{"compound": "TaW", "space_group": "Cmmm", "method": "PBEsol", "lowest optical phonon frequency at Γ (imaginary shown as negative) [cm-1]": 140.2}
{"compound": "tungsten(IV) sulfide", "system": "2D form, +2% biaxial strain in its plane", "method": "Stillinger-Weber (force field)", "E_strain [meV atom⁻¹]": 10.54, "average in-plane stress (tensile positive) [N/m]": 2.852}
{"compound": "lithium metaborate", "space_group": "P2₁/c", "system": "-2.25% uniaxial strain along [001], other dimensions held", "method": "revPBE+D3", "electron effective mass m* [m_0]": 2.05}
{"compound": "wurtzite SiGe", "space_group": "P63mc", "method": "PBEsol", "mean atomic volume [Å³/atom]": 21}
{"compound": "Ta2W2Se7Te", "space_group": "P1", "system": "+2.4% uniaxial strain along [001]", "method": "PBE+D3(BJ)", "remark": "doubtful: it relaxed to a cell whose proportions differ from the given one's by over 8%", "density of states N(E) averaged over approximately E_F ± 0.4 eV [states/eV per atom]": 0.491, "E_strain [meV atom⁻¹]": 4.910, "uniaxial stress σ (positive in tension) [GPa]": 3.293}
{"compound": "β-MgPd3", "space_group": "Pm-3m", "method": "PET-OMat-S (machine-learned potential)", "bulk modulus B [GPa]": 127}
{"compound": "HfMoPt₈", "space_group": "P1̄", "system": "+2.4% uniaxial strain along [001]", "method": "PBE", "density of states N(E) averaged over approximately E_F ± 0.2 eV [states/eV per atom]": 1.021}
{"compound": "La2CoO4", "space_group": "Cmmm", "method": "PBEsol", "remark": "not the ground state", "total magnetic moment per atom [Bohr magnetons per atom]": 0.0}
{"compound": "La₃BiAl₂O₉", "space_group": "P4/mmm", "method": "PBEsol", "crystal density [g/cm^3]": 7.099, "mean nearest-neighbour distance [Å]": 2.078, "cell length a [Å]": 4.046, "unit-cell edge length c [Å]": 11.77, "average nearest-neighbor distance at the 6-coordinate Bi site [Å]": 2.111}
{"compound": "nickel monosilicide", "space_group": "P4/mmm", "method": "PBE", "density of states N(E) averaged over approximately E_F ± 0.4 eV [states/eV per atom]": 0.329}
{"compound": "CuP₂BiSe₆", "space_group": "P3̄1c", "system": "-1.5% uniaxial strain along [11-20]", "method": "PBE+D3(BJ)", "cell length a [Å]": 6.533, "unit-cell edge length c [Å]": 12.97, "crystal density [g/cm^3]": 5.662, "mean nearest-neighbour distance [Å]": 2.327, "shortest P–neighbor distance in the first coordination shell [Å]": 2.211, "longest P bond length in the first coordination shell [Å]": 2.271, "experimental value": "unstrained CuP2BiSe6 (P-31c): a = 6.541, c = 13.263 Å (293 K, diffraction)"}
{"compound": "Ru₃SnC", "space_group": "Pm3̄m", "method": "PET-OMat-S (machine-learned potential)", "ΔH_f [eV per atom]": 0.0}
{"compound": "WMo₃", "space_group": "R3̄m", "method": "PBE", "density of states N(E) averaged over approximately E_F ± 0.2 eV [states/eV per atom]": 0.577, "mean Fermi speed [10⁵ m/s]": 7.491}
{"compound": "Ge₅Si₃", "space_group": "Pm", "method": "r2SCAN", "mean atomic volume [Å³/atom]": 22}
{"compound": "Pb2TiTaO6", "space_group": "P4/mmm", "system": "-0.5% uniaxial strain along [100]", "method": "PBEsol", "remark": "doubtful", "total magnetic moment per atom [Bohr magnetons per atom]": 0.1}
{"compound": "ZrNBr", "space_group": "Pmmn", "method": "CHGNet 0.3.0+D3(BJ) (machine-learned potential)", "mean atomic volume [Å³/atom]": 22, "experimental value": "volume 21.37 Å³/atom (diffraction)"}
{"compound": "rock-salt NaF", "space_group": "Fm-3m", "system": "+3% shear strain between [001] and [110]", "method": "MACE-MPA-0 (machine-learned potential)", "E_strain [meV atom⁻¹]": 1.032, "shear stress σ_s [GPa]": 0.819}
{"compound": "CuAu-ordered Ga₂PAs", "method": "PET-OMAD-S (machine-learned potential)", "mean atomic volume [Å³/atom]": 21}
{"compound": "IrCo2NiGe4", "space_group": "P4/mmm", "method": "PET-OMat-S (machine-learned potential)", "C44 [GPa]": 0.98, "isotropic Poisson ratio (VRH)": 0.466}
{"compound": "InB2As3", "space_group": "P-3m1", "method": "LDA", "remark": "doubtful: it includes the strain energy of another functional's geometry", "ΔH_f [eV per atom]": 0.3}
{"compound": "InYAl₂N₄", "space_group": "Pmm2", "method": "PW91", "remark": "doubtful: it includes the strain energy of another functional's geometry", "ΔH_f [eV per atom]": -0.9}
{"compound": "Zr5TaC4", "space_group": "P3m1", "method": "PET-OMat-S (machine-learned potential)", "mean atomic volume [Å³/atom]": 16}
{"compound": "PtSi₅C₅Sn", "space_group": "P3m1", "method": "rSCAN", "density of states N(E) averaged over approximately E_F ± 0.4 eV [states/eV per atom]": 0.106}
{"compound": "YGa₃Al₂N₆", "space_group": "P3m1", "method": "PBE", "hole conductivity effective mass (directional harmonic mean) [m_0]": 0.716}
{"compound": "PbCdSTe", "space_group": "Pmmn", "method": "PBE", "remark": "doubtful: the gap is so narrow that the bands may be crossed or inverted", "calculated direct band gap [eV]": 0.638}
{"compound": "Rb₂CuBiF₆", "space_group": "P4/mmm", "method": "PBE", "ΔH_f [eV per atom]": -2.3}
{"compound": "altaite (lead monotelluride)", "method": "rSCAN", "remark": "doubtful: it includes the strain energy of another functional's geometry", "ΔH_f [eV per atom]": -0.5, "experimental value": "formation enthalpy -70.91 kJ/mol (altaite, 298 K)"}
{"compound": "CoNiSi₂", "space_group": "Pmc2₁", "system": "at 12 GPa", "method": "r2SCAN", "density of states N(E) averaged over approximately E_F ± 0.2 eV [states/eV per atom]": 0.284}
{"compound": "TaSSe", "space_group": "P-6m2", "method": "PBE+D3(BJ)", "density of states N(E) averaged over approximately E_F ± 0.2 eV [states/eV per atom]": 0.787}
{"compound": "FeIr₆Pt", "space_group": "P4/mmm", "method": "SCAN", "total magnetic moment per atom [Bohr magnetons per atom]": 0.4}
{"compound": "NaCl-type barium monoselenide", "system": "+1.5% biaxial strain in the (001) plane", "method": "PBE", "calculated band-gap energy [eV]": 2.0, "experimental value": "unstrained BaSe (Fm-3m): band gap 3.7 eV"}
{"compound": "BaSrHf₂O₆", "space_group": "Fm3̄m", "method": "PBE", "mean atomic volume [Å³/atom]": 14}